DFT results

Rb2MnI6 (Fm-3m) / MS0 / volume 42 Å³/atom
NiPt4 (C2/m) / SevenNet-l3i5 (machine-learned potential) / volume 15 Å³/atom
TiTa5NiPt (Pmm2) / PBEsol / volume 16 Å³/atom
InNbO3 (R-3) / r2SCAN+rVV10 / volume 17 Å³/atom
AgAl12Cu4IrPt2 (Cm) / SevenNet-l3i5 (machine-learned potential) / volume 16 Å³/atom
Al2BIn2P5 (Cm) / PET-OMat-S+D3(BJ) (machine-learned potential) / volume 20 Å³/atom
Co4Hf5Nb2V (I4/mmm) / PBEsol / volume 16 Å³/atom
Ir3Nb (R-3m) / PBEsol / volume 15 Å³/atom; vs experimental value: Ir3Nb (Pm-3m): volume 14.75 Å³/atom (diffraction)
Au2InSb (Pm) / PBEsol / volume 21 Å³/atom
Ba2CaAlGaP4 (Cm) / PET-OMat-S+D3(BJ) (machine-learned potential) / volume 24 Å³/atom
Mo2P3 (Amm2) / PET-MAD-S 1.6 (machine-learned potential) / volume 15 Å³/atom
PdRh4Ti5 (P4/mmm) / r2SCAN+D3(BJ) / volume 15 Å³/atom
Co3Ga4NiPt4 (P-1) / r2SCAN / volume 14 Å³/atom
CaMg2PAs (P3m1) / PBEsol / volume 22 Å³/atom
Cs2RuF2IBr3 (Fmm2) / PBEsol / volume 33 Å³/atom
MgRbSb (P4/nmm) / HSE06 / volume 34 Å³/atom
AgAu3Cs2Rb2S2Se2 (P1) / PET-MAD-S 1.6 (machine-learned potential) / volume 37 Å³/atom
Ca6O2SiSn (Fm-3m) / SevenNet-l3i5 (machine-learned potential) / volume 22 Å³/atom
ZrAuIn (P63/mmc) / r2SCAN / volume 20 Å³/atom
Hf4Ti4NiPd3 (Pm) / r2SCAN / volume 18 Å³/atom
Y6RuGa2 (P-62m) / PBEsol / volume 25 Å³/atom
S4Se4Ti3Zr (Cm) / rVV10 / volume 22 Å³/atom
AsCdPSi (I2_12_12_1) / r2SCAN / volume 23 Å³/atom
As5Sc6Se (C2/m) / MACE-MPA-0 (machine-learned potential) / volume 21 Å³/atom